Crystal; Space group; Case; Method; Remark; Result; experiment
NaO2I; C2/c; -; v2-sregTM; -; calculated E_g (direct) 0.973 eV; -
TaCo4Cu; F-43m; +3% biaxial strain in the (001) plane; PBEsol; -; atomic volume 12 Å3/atom; -
gamma-Li3O4P; -; ε_biax = +3% in the (010) plane, all other strains zero; vdW-DF; -; calculated electronic band gap 5.9 eV; unstrained Li3O4P (Pnma): optical gap 8.37 eV (single crystal, 78 K, optical absorption edge at K = 100 cm-1)
AgAl4Ni3; P-4m2; -0.8% [001] uniaxial strain; PBEsol; -; "density of states within about 0.2 eV of the Fermi energy 0.346 states/eV per atom; total energy per atom referenced to zero strain 0.423 meV per atom; stress along the uniaxial loading direction (positive for tension) -1.196 GPa"; -
AlCoNiTi; P4_222; -; LDA; -; density of states within about 0.4 eV of the Fermi energy 0.856 states/eV per atom; -
Au5Cr3; Cmmm; biaxially strained by +1.5% in the (001) plane; PBEsol+DMFT; not the ground state; calculated electronic band gap 0.0 eV; -
Au2GeO3; Cc; -; PBEsol; doubtful; hole effective mass m_h* harmonically averaged over directions 1.480 m0; -
baddeleyite-type O2Ti; -; +2% [010] uniaxial strain; r2SCAN; -; atomic volume 10 Å3/atom; unstrained O2Ti (P21/c): volume 8.68 Å³/atom (diffraction)
FeTe; Fm-3m; -; PBEsol+SOC; not the ground state; net magnetic moment μ 1.3 Bohr magnetons per atom; -
Hg2Mg4Pd; R-3m; using the Mg4PdZn2 cell parameters; HSE06; -; density of states within about 0.2 eV of the Fermi energy 0.256 states/eV per atom; -
AlB2-type B2Cr; P6/mmm; ε_biax = +2% in the (0001) plane, all other strains zero; AM05; -; "density of states within about 0.2 eV of the Fermi energy 0.874 states/eV per atom; avg. Fermi velocity v_F 2.706 10⁵ m/s; spin polarization ratio near the Fermi energy 36.79 %; maximum local spin moment 0.289 Bohr magnetons; total energy per atom referenced to zero strain 13.98 meV per atom; avg. in-plane stress (+ = tension) 14.97 GPa"; unstrained B2Cr (hexagonal C32 (AlB2-type), P6/mmm): ordered moment 0.5 μB (single crystal, for Cr, neutron scattering)
Ni2CuAl5; Imm2; -; r2SCAN; -; E_f -0.3 eV per atom; -